{"compound": "YLaNa₂Se₄", "space_group": "No. 10", "method": "PBEsol", "hole effective mass (harmonic mean over directions) [m₀]": 0.542, "G_Hill [GPa]": 23.60, "polycrystalline Young's modulus (Hill) [GPa]": 58.83, "Hill-averaged Poisson ratio": 0.247, "longitudinal sound velocity v_l (polycrystalline) [km s⁻¹]": 3.885}
{"compound": "VRuCoGa", "space_group": "F-43m", "method": "r2SCAN", "volume per atom [A^3/atom]": 12.7}
{"compound": "NiCo₂Ti₃Si₃", "space_group": "No. 8", "method": "r2SCAN", "minimum distance from Co to its nearest neighbors [Å]": 2.315, "largest Co–ligand distance in the first coordination shell [Å]": 2.584}
{"compound": "Al₆CuSb₂", "space_group": "No. 189", "method": "PET-OMat-S (machine-learned potential)", "volume per atom [A^3/atom]": 19.7}
{"compound": "Sc4Te3Se", "space_group": "Fm-3m", "method": "MS-B86bl", "density of states within about 0.4 eV of the Fermi energy [states/eV per atom]": 0.715}
{"compound": "CoNi4Cu3", "space_group": "P2/m", "system": "-1% biaxial strain in the (001) plane", "method": "PBEsol", "magnetization M [μB/atom]": 0.40}
{"compound": "BaCrS2", "space_group": "P4/nmm", "system": "spins parallel", "method": "WC", "magnetization M [μB/atom]": 0.99}
{"compound": "CaInSn4", "space_group": "Immm", "method": "vdW-DF2", "density of states within about 0.2 eV of the Fermi energy [states/eV per atom]": 0.461}
{"compound": "BiGaNa", "space_group": "No. 12", "method": "HSE06", "computed bandgap [eV]": 0.00}
{"compound": "Ce₂N₂Cl₅", "space_group": "No. 65", "system": "under an applied pressure of 2 GPa", "method": "PBEsol", "computed bandgap [eV]": 0.00}
{"compound": "AgBaPO₄", "space_group": "No. 82", "method": "HSE06", "volume per atom [A^3/atom]": 19.1}
{"compound": "RuMn₅Pt₆", "space_group": "No. 12", "method": "MACE-MPA-0 (machine-learned potential)", "remark": "not the ground state", "bulk modulus B_0 [GPa]": 176}
{"compound": "PtSnTiSe₆", "space_group": "No. 156", "system": "uniaxial strain ∥ [11̄00]: +2%", "method": "HSE12s", "remark": "doubtful", "computed bandgap [eV]": 0.30}
{"compound": "Co4Cu3", "space_group": "R-3m", "method": "r2SCAN", "magnetization M [μB/atom]": 1.01}
{"compound": "AlK₃F₆", "space_group": "No. 148", "method": "MS2", "remark": "doubtful: it includes the strain energy of another functional's geometry", "formation enthalpy [eV per atom]": -3.10, "expt.": "AlK3F6 (I41/a): formation enthalpy = -3330 kJ/mol (298 K, thermochemical tables)"}
{"compound": "NiGdSi", "space_group": "No. 109", "method": "HSE06", "formation enthalpy [eV per atom]": -0.77}
{"compound": "NiCo₃Ti₂SiGe₃", "space_group": "No. 1", "system": "uniaxial strain ∥ [100]: -1%", "method": "PBEsol", "computed bandgap [eV]": 0.00}
{"compound": "GaIn₄N₅", "space_group": "No. 87", "system": "uniaxial strain ∥ [100]: -0.8%", "method": "PBEsol", "E_strain [meV atom⁻¹]": 0.605, "uniaxial stress (+ tensile, − compressive) [GPa]": -1.922}
{"compound": "CN₆O", "space_group": "No. 62", "method": "r2SCAN+D3(BJ)", "onset energy of strong light absorption (abs. coeff. 10/μm) [eV]": 4.053, "reflectance (589 nm) [%]": 11.13, "n(589 nm)": 2.002, "589 nm extinction coefficient": 0.000, "n(193 nm)": 1.980, "193 nm extinction coefficient": 0.413}
{"compound": "Cs₂N₃Cl", "space_group": "No. 127", "method": "SevenNet-0 (machine-learned potential)", "G_Hill [GPa]": 5.98, "polycrystalline Young's modulus (Hill) [GPa]": 15.64, "C11 [GPa]": 25.52, "C12 [GPa]": 11.82, "C13 [GPa]": 5.97, "C33 [GPa]": 24.14}
{"compound": "In₂Ag₂Te₃Se", "space_group": "No. 7", "method": "LDA", "remark": "doubtful: it includes the strain energy of another functional's geometry", "formation enthalpy [eV per atom]": -0.21}
{"compound": "Al₅ScZr₁₂N₆", "space_group": "No. 189", "method": "PET-OMat-S (machine-learned potential)", "G_Hill [GPa]": 75.51, "polycrystalline Young's modulus (Hill) [GPa]": 187.6, "C11 [GPa]": 230.4, "C12 [GPa]": 77.90, "C13 [GPa]": 70.93, "C33 [GPa]": 195.9}
{"compound": "KIrSe2", "space_group": "R-3m", "system": "on the lattice of KIrS2", "method": "HSE06", "mean nearest-neighbor separation [Å]": 2.601, "⟨d⟩ from the Se site to its 3 NNs [Å]": 2.458}
{"compound": "CuGeBiSe", "space_group": "R3m", "method": "revTPSS", "density of states within about 0.2 eV of the Fermi energy [states/eV per atom]": 0.131}
{"compound": "AgCrHf₂", "space_group": "No. 123", "method": "PBEsol", "density of states within about 0.2 eV of the Fermi energy [states/eV per atom]": 0.923, "Fermi velocity averaged over the Fermi surface [10⁵ m/s]": 3.227, "G_Hill [GPa]": 40.21, "polycrystalline Young's modulus (Hill) [GPa]": 109.8, "C11 [GPa]": 215.7, "C12 [GPa]": 96.42}
{"compound": "Na₂H₄InO₄F", "space_group": "No. 129", "method": "HSE06", "formation enthalpy [eV per atom]": -1.52}
{"compound": "PdNbSi", "space_group": "No. 62", "system": "uniaxial strain ∥ [100]: +2%", "method": "r2SCAN", "volume per atom [A^3/atom]": 15.2}
{"compound": "Zn₂CdSe₃", "space_group": "No. 156", "method": "HSE06", "computed bandgap [eV]": 1.72}
{"compound": "Al₅CuAgCo", "space_group": "No. 156", "method": "M06-SX", "density of states within about 0.2 eV of the Fermi energy [states/eV per atom]": 0.202}
{"compound": "SnSiO₃", "space_group": "No. 63", "method": "PBEsol", "volume per atom [A^3/atom]": 11.4}
{"compound": "In₂Ni₂Na", "space_group": "No. 12", "system": "at the lattice parameters of SrNi₂In₂", "method": "PBEsol", "elastic Debye temperature θ_D [K]": 219.7}
{"compound": "Ga₃InSe₄", "space_group": "No. 160", "system": "at the lattice parameters of InGa₃S₄", "method": "rev-vdW-DF2", "average electron effective mass [m₀]": 0.27}